* lanthanum iron gallium carbide LaFe₉Ga₄C (space group No. 140): DFT (PBE) atomic volume 13.5 Å^3/atom
* calcium zirconium ruthenium oxide Ca₂ZrRuO₆ (space group No. 123): SevenNet-0 (machine-learned potential) (remark: not the ground state) atomic volume 13.4 Å^3/atom
* Mg3FeSi2O8 (space group Pmc21), +1.5% uniaxial strain along [010]: DFT (PBEsol) atomic volume 10.5 Å^3/atom
* RhCo intermetallic (space group No. 187): DFT (PBE) atomic volume 12.8 Å^3/atom
* Hf₂CN (space group No. 166), (0001) biaxial strain, ε = -1%: MACE-MPA-0 (machine-learned potential) atomic volume 11.9 Å^3/atom
* MoSTe (space group No. 160): PBE+rVV10L atomic volume 21.4 Å^3/atom
* alpha-Si3N4 (space group P31c), -1% biaxial strain in the (11-20) plane: DFT (PBEsol) atomic volume 10.4 Å^3/atom; vs expt.: unstrained Si3N4 (P31c): volume 10.49 Å³/atom (diffraction)
* SnSSe (space group C2/m): rev-vdW-DF2 atomic volume 25.1 Å^3/atom
* fluorite-type PtSn2 (space group Fm-3m): AM05 atomic volume 22.3 Å^3/atom; vs expt.: volume 22.25 Å³/atom (diffraction)
* lithium zinc antimonide LiZnSb (space group No. 129): PET-OMAD-S (machine-learned potential) atomic volume 20.2 Å^3/atom
* TiTaCo₂ intermetallic (space group No. 123): DFT (PBE) atomic volume 13.5 Å^3/atom
* CsCuMnF5 (space group Imma): PBE+U atomic volume 17.4 Å^3/atom